Simulation summary

With DFT-r2SCAN, we obtain for Hg2ZnSeTe2 (P3m1) (at 6 GPa) a cell parameter a of 4.262 Å, a lattice parameter c of 10.70 Å, a ρ of 7.898 g/cm^3, an average nearest-neighbor distance of 2.596 Å, a shortest bond length from Hg to its first coordination sphere of 2.581 Å and a largest Hg–ligand distance in the first coordination shell of 2.723 Å.
Calculations on Au2CuSnTe4 (I-42m, #121) with DFT-r2SCAN yield a cell parameter a of 6.176 Å, a lattice parameter c of 12.71 Å, a ρ of 7.443 g/cm^3 and an average nearest-neighbor distance of 2.635 Å.
Calculations on ZrV2C (Cmcm, #63) with DFT-r2SCAN yield a cell parameter a of 3.176 Å, a lattice parameter b of 9.246 Å, a lattice parameter c of 7.005 Å, a ρ of 6.624 g/cm^3, an average nearest-neighbor distance of 2.281 Å and a shortest bond length from C to its first coordination sphere of 2.189 Å.
Calculations on FeNb2S6 (Cm) (-1.6% uniaxial strain along [010]) with HSE06+D3 yield a cell parameter a of 5.563 Å, a lattice parameter b of 9.425 Å, a lattice parameter c of 6.426 Å, a ρ of 4.460 g/cm^3, an average nearest-neighbor distance of 2.319 Å and a shortest bond length from Fe to its first coordination sphere of 2.290 Å.
Calculations on Ti4InSnC2 (P-6m2, #187) with DFT-r2SCAN yield a cell parameter a of 3.148 Å, a lattice parameter c of 13.93 Å, a ρ of 6.237 g/cm^3 and an average nearest-neighbor distance of 2.343 Å.
With DFT-r2SCAN, we obtain for Rb3KCu2Sb2 (Pm, #6) ([100] axis strained uniaxially by -2.4%) a cell parameter a of 6.384 Å, a lattice parameter b of 6.514 Å, a lattice parameter c of 7.139 Å, a ρ of 3.925 g/cm^3, an average nearest-neighbor distance of 3.055 Å and a shortest bond length from K to its first coordination sphere of 3.617 Å.
With DFT-PBEsol, we obtain for Cr3FeCo4 (I4/mmm) (+3% biaxial strain in the (001) plane) (remark: doubtful) a cell parameter a of 3.564 Å, a lattice parameter c of 13.55 Å, a ρ of 8.634 g/cm^3, an average nearest-neighbor distance of 2.454 Å, a shortest bond length from Cr to its first coordination sphere of 2.454 Å and a largest Cr–ligand distance in the first coordination shell of 2.520 Å.
When InAs (phase not stated) at ambient pressure is measured, the density is 5.67 g/cm³ (single crystal, 4 K). With DFT-r2SCAN, we obtain for rock-salt InAs (Fm-3m) (at 1 GPa) a cell parameter a of 5.661 Å, a ρ of 6.947 g/cm^3, an average nearest-neighbor distance of 2.830 Å, a shortest bond length from As to its first coordination sphere of 2.830 Å, a largest As–ligand distance in the first coordination shell of 2.830 Å and a change in cell volume of -1.334 %.
With r²SCAN+rVV10, we obtain for AgCuSe6 (C2/m, #12) ((100) biaxial strain, ε = +2%) a cell parameter a of 14.30 Å, a lattice parameter b of 3.833 Å, a lattice parameter c of 7.365 Å, a ρ of 5.378 g/cm^3, an average nearest-neighbor distance of 2.386 Å and a shortest bond length from Ag to its first coordination sphere of 2.627 Å.
In the lab, C13H11Br2N2Sb (Cm) shows a = 7.781, b = 16.546, c = 5.573 Å (single crystal, 120 K, single-crystal X-ray diffraction, on the paper's own axes). Calculations on C13H11Br2N2Sb (Cm, #8) ((001) biaxial strain, ε = +2%) with DFT-r2SCAN yield a cell parameter a of 8.173 Å, a lattice parameter b of 16.92 Å, a lattice parameter c of 5.623 Å, a ρ of 2.051 g/cm^3, an average nearest-neighbor distance of 1.289 Å and a shortest bond length from N to its first coordination sphere of 1.327 Å.
Calculations on Y2Ni2CGe2 (C2/m, #12) (at a pressure of 16 GPa) with DFT-r2SCAN yield a cell parameter a of 10.38 Å, a lattice parameter b of 3.823 Å, a lattice parameter c of 6.560 Å, a ρ of 7.375 g/cm^3, an average nearest-neighbor distance of 2.125 Å and a shortest bond length from Ge to its first coordination sphere of 2.276 Å.
With DFT-r2SCAN, we obtain for CaLa2RhO6 (R-3) a cell parameter a of 5.895 Å, a lattice parameter c of 13.57 Å, a ρ of 6.302 g/cm^3, an average nearest-neighbor distance of 2.099 Å, a shortest bond length from Rh to its first coordination sphere of 1.996 Å and a largest Rh–ligand distance in the first coordination shell of 1.996 Å.
With DFT-PBEsol, we obtain for Ga4S4SeTe (C2/m) (at 12 GPa) a cell parameter a of 9.665 Å, a lattice parameter b of 4.149 Å, a lattice parameter c of 9.661 Å, a ρ of 6.068 g/cm^3, an average nearest-neighbor distance of 2.469 Å and a shortest bond length from Se to its first coordination sphere of 2.683 Å.
With DFT-r2SCAN, we obtain for BiSbO4 (Cmmm) a cell parameter a of 7.138 Å, a lattice parameter b of 7.343 Å, a lattice parameter c of 3.267 Å, a ρ of 7.655 g/cm^3 and an average nearest-neighbor distance of 2.046 Å.
With DFT-r2SCAN, we obtain for TaSi2C3 (P3m1, #156) (at a pressure of 6 GPa) a cell parameter a of 3.133 Å, a lattice parameter c of 15.94 Å, a ρ of 6.694 g/cm^3, an average nearest-neighbor distance of 1.923 Å and a mean distance between the tantalum site and the 4 closest atoms of 2.050 Å.
With DFT-r2SCAN, we obtain for AgCuCl6 (R-3) (at 1.5 GPa) a cell parameter a of 6.002 Å, a lattice parameter c of 16.30 Å, a ρ of 3.763 g/cm^3, an average nearest-neighbor distance of 2.334 Å, a shortest bond length from Cl to its first coordination sphere of 2.317 Å and a largest Cl–ligand distance in the first coordination shell of 2.457 Å.
Calculations on Mg2CdZn4O7 (R3m) with DFT-r2SCAN yield a cell parameter a of 3.261 Å, a lattice parameter c of 56.68 Å, a ρ of 5.101 g/cm^3 and an average nearest-neighbor distance of 1.979 Å.
With DFT-HSE06, we obtain for LuAgS2 (I4_1md, #109) (at a pressure of 3 GPa) a cell parameter a of 5.306 Å, a lattice parameter c of 11.63 Å, a ρ of 7.040 g/cm^3, an average nearest-neighbor distance of 2.650 Å, a shortest bond length from Lu to its first coordination sphere of 2.642 Å and a largest Lu–ligand distance in the first coordination shell of 2.683 Å.
With DFT-r2SCAN, we obtain for La2CoN3 (Immm, #71) a cell parameter a of 3.681 Å, a lattice parameter b of 3.816 Å, a lattice parameter c of 12.62 Å, a ρ of 7.094 g/cm^3 and an average nearest-neighbor distance of 2.126 Å.
Calculations on RuCo2Ni2Si10 (R3m, #160) ((0001) biaxial strain, ε = -1.2%) with DFT-r2SCAN yield a cell parameter a of 3.729 Å, a lattice parameter c of 48.22 Å, a ρ of 5.295 g/cm^3, an average nearest-neighbor distance of 2.286 Å, a shortest bond length from Ni to its first coordination sphere of 2.284 Å and a largest Ni–ligand distance in the first coordination shell of 2.399 Å.
With DFT-r2SCAN, we obtain for SrMg2Hg2 (I4/mmm, #139) a cell parameter a of 4.535 Å, a lattice parameter c of 12.80 Å, a ρ of 6.780 g/cm^3, an average nearest-neighbor distance of 2.996 Å, a shortest bond length from Sr to its first coordination sphere of 3.519 Å and a largest Sr–ligand distance in the first coordination shell of 3.922 Å.
With DFT-r2SCAN, we obtain for RaMoF6 (R-3m, #166) ((11-20) biaxial strain, ε = -2%) a cell parameter a of 7.559 Å, a lattice parameter c of 7.304 Å, a ρ of 5.912 g/cm^3, an average nearest-neighbor distance of 2.060 Å, a shortest bond length from F to its first coordination sphere of 1.939 Å and a largest F–ligand distance in the first coordination shell of 1.971 Å.
Experiment gives unstrained YNbO4 (fergusonite, tetragonal, I41/a) a density of 5.7 g/cm³ (natural mineral). Experiment gives unstrained YNbO4 (scheelite, I41/a) a = 5.16, c = 10.91 Å. With DFT-r2SCAN, we obtain for tetragonal YNbO4 (I41/a) (-1% biaxial strain in the (001) plane) a cell parameter a of 5.147 Å, a lattice parameter c of 11.05 Å, a ρ of 5.576 g/cm^3, an average nearest-neighbor distance of 1.944 Å, a shortest bond length from O to its first coordination sphere of 1.870 Å and a largest O–ligand distance in the first coordination shell of 1.870 Å.
Calculations on KBrI6 (R-3m) with DFT-PBEsol yield a cell parameter a of 12.16 Å, a lattice parameter c of 8.672 Å, a ρ of 3.952 g/cm^3 and an average nearest-neighbor distance of 2.903 Å.